monoclinic FeO (#12) / r2SCAN+U / mean atomic volume: 10.3 Å³/atom; vs experiment: FeO (R-3m): volume = 10.07 Å³/atom (8 K, diffraction)
orthorhombic Y₃Np₂Au₂In₄ (#55) / r2SCAN (remark: the magnetic order is undecided) / maximum local magnetic moment: 3.87 μB / saturation magnetic polarisation Js: 0.38 T / spin polarization ratio at the Fermi energy (absolute value): 0.0 %
tetragonal ZrCrH₈ (#82) / r2SCAN / total magnetic moment per atom: 0.00 Bohr magnetons per atom
orthorhombic Cs₅AuSe₃ (#66) / r2SCAN+rVV10 / mean atomic volume: 45.1 Å³/atom
Ni2SeBr2 (P63/mmc), transition: Néel / r2SCAN+rVV10 fit to orders, mean field / Néel temperature in the mean-field approximation from a fit to the energies of magnetic configurations: 935 K
tetragonal CdAl₂Te₄ (#121) / HSE06 / computed energy band gap: 2.14 eV
tetragonal Nb₄Ni₆Sn₅ (#82) / PBE / computed energy band gap: 0.00 eV
RbGd2CuSe4 (Cmcm) / r2SCAN+rVV10 / computed energy band gap: 1.09 eV
monoclinic Si₄O₇(OH)₂ (#15) / r2SCAN+rVV10 / heat of formation: -2.62 eV atom⁻¹
tetragonal CsBa₂TaNb₂O₈S₂ (#123) / PBE / total magnetic moment per atom: 0.00 Bohr magnetons per atom
orthorhombic LiRh₂B₂ (#70) / PBE / heat of formation: -0.30 eV atom⁻¹
monoclinic SbAsS₃ (#14) / HSE06 / computed direct gap Eg^dir: 2.48 eV
hexagonal BaCdSi (#187) / anisotropic Eliashberg theory in PBEsol / superconducting critical temperature Tc (anisotropic Migdal–Eliashberg): 0.5 K
monoclinic CaBeVN₃ (#9) / the RPA on formation and cohesion (on PBEsol's orbitals) / formation energy in the random phase approximation: -1.02 eV atom⁻¹ / RPA cohesive energy: 5.05 eV atom⁻¹
rhombohedral Pd₃Pb₂Se₂ (#166) / r2SCAN / ρ_calc: 9.72 g/cm3 / formation energy ΔEcp relative to the most competing phases: 5 meV atom⁻¹ / total DOS at the Fermi energy: 0.37 per eV per atom; vs experiment: Pd3Pb2Se2 (phase not stated): density = 10.131 g/cm³ (X-ray density)
orthorhombic V₃Re₅ (#65) / PBE / heat of formation: -0.21 eV atom⁻¹